Computed values

According to r²SCANh, ReO3-type ScF3 (remark: of the electrons alone, at long wavelengths) has a refractive index of 1.43 and a birefringence of 0.000. Experiment gives ScF3 (Pm-3m) a refractive index of 1.401 (at 589 nm).

At the r²SCAN0 level, La3CuO2S3 (Pnma) shows a volume of 19 Å³/atom. As measured, La3CuO2S3 (Pnma) has a volume of 19.20 Å³/atom (diffraction).

According to BLYP, MgO (Fm-3m) has a volume of 10 Å³/atom. In experiments on it, the volume is 9.35 Å³/atom (300 K, diffraction).

According to vdW-DF3-opt2, orthorhombic ZrGeTe4 (Cmc21) has a calculated least direct gap of 0.24 eV.